Computed values

| formula | space group | case | method | remark | result | experiment |
|---|---|---|---|---|---|---|
| orthorhombic barium disilicide | - | (010) biaxial strain, ε = -1.6% | WC | - | calculated band gap 0.8 eV | unstrained BaSi2 (orthorhombic, BaSi2 type, Pnma): band gap 1.3 eV (300 K, indirect; one of two listed values) |
| Sn₅GeSi₃C | Cm, #8 | under 1 GPa pressure | SG4 | - | volume 24 Å³/atom | - |
| Sc2Ti2SiGe | Imma | - | LDA | - | density of states within about 0.4 eV of the Fermi level 0.933 states/eV per atom | - |
| AgPtCu | P4/nmm, #129 | - | MACE-MPA-0 (machine-learned potential) | - | elastic constant C44 64.65 GPa; Poisson's ratio (Hill average) 0.353; longitudinal speed of sound in a polycrystal 3.800 km/s; transverse speed of sound in a polycrystal 1.813 km/s; elastic Debye temperature 245.4 K | - |
| Ag₂GeSeTe₂ | Cmc2₁, #36 | - | r²SCAN+SOC | doubtful: it includes the strain energy of another functional's geometry | formation energy -0.1 eV/atom | - |
| defect chalcopyrite manganese gallium selenide | - | -3.6% biaxial strain in (001), no Poisson relaxation | B3LYP | - | largest spin moment on one atom 4.464 μB; energy relative to the unstrained cell 16.89 meV/atom; mean in-plane stress, positive in tension -3.012 GPa | unstrained MnGa2Se4 (I-4): ordered moment 4.8 μB (for Mn, neutron powder diffraction at 4.2 and 3 K) |
| HfNi5 | Cmmm | -3% biaxial strain in the (100) plane | r²SCAN | - | longest distance from Hf to its first shell of neighbours 2.594 Å; strain normal to the (100) plane 3.545 % | - |
| TlTeH | P-1 | -0.8% biaxial strain in the (100) plane | HSE06 | - | calculated band gap 0.3 eV | - |